DFT results

V2AlN (P63/mmc), (11-20) surface, 4.3 Å film
functional: HSE06
calculated energy gap: 0.00 eV

tetragonal VMoFe2 (P4/mmm, tetragonal), (110) surface, 3.9 Å film
functional: PBEsol+DMFT
calculated energy gap: 0.00 eV

α-NiS (P63/mmc, hexagonal)
functional: PBEsol
calculated energy gap: 0.00 eV
experiment: band gap 0.15 eV (hexagonal NiAs-type, low-temperature phase, single crystal, optical reflectivity)

monoclinic CoNiPtCu4 (C2/c, monoclinic)
functional: r²SCAN
calculated energy gap: 0.00 eV